Calculated properties

r²SCAN gives NbTa2C3 (Cmcm) a total magnetic moment per atom of 0.00 μB/atom.

r²SCAN predicts that Zn3MgLi4N4 (P-43m) has a total magnetic moment per atom of 0.00 μB/atom.

r2SCAN+U gives Cs3VMo2S6O24 (C2/m) a total magnetic moment per atom of 0.00 μB/atom.

r²SCAN gives AlPt2Li (Fm-3m) a total magnetic moment per atom of 0.00 μB/atom.

r²SCAN predicts that RuNaO3 (R-3) has a total magnetic moment per atom of 0.00 μB/atom.

r²SCAN gives OsReMoC (P3m1) a total magnetic moment per atom of 0.00 μB/atom.

HSE06+D3 predicts that MgSnS2 (R-3m) has a total magnetic moment per atom of 0.00 μB/atom.

r2SCAN+rVV10 gives GeB31P32 (P-43m) a total magnetic moment per atom of 0.00 μB/atom.

r²SCAN predicts that RhCaGe3 (Pm-3n) has a total magnetic moment per atom of 0.00 μB/atom.

r²SCAN predicts that Zr6Bi2O15 (P21) has a total magnetic moment per atom of 0.00 μB/atom.

r²SCAN gives Mo6BiY11Ba18O54 (P-1) a total magnetic moment per atom of 0.00 μB/atom.

r²SCAN gives Pd2NiZr (R3m) a total magnetic moment per atom of 0.00 μB/atom.

HSE predicts that GaFeO3 (C2/m) has a total magnetic moment per atom of 0.00 μB/atom. In the lab, GaFeO3 (orthorhombic Pc2_1n, Pna21) shows a saturation moment per atom of 0.09 μB (ceramic, 5 K, vibrating sample magnetometry).

r²SCAN predicts that InCuCo2Hf3Sb2 (Imm2) has a total magnetic moment per atom of 0.00 μB/atom.

r2SCAN+rVV10 predicts that InMgAsTe (P-3m1) has a total magnetic moment per atom of 0.00 μB/atom.

r²SCAN predicts that Ba24RhB8O24P7 (P-3m1) has a total magnetic moment per atom of 0.00 μB/atom.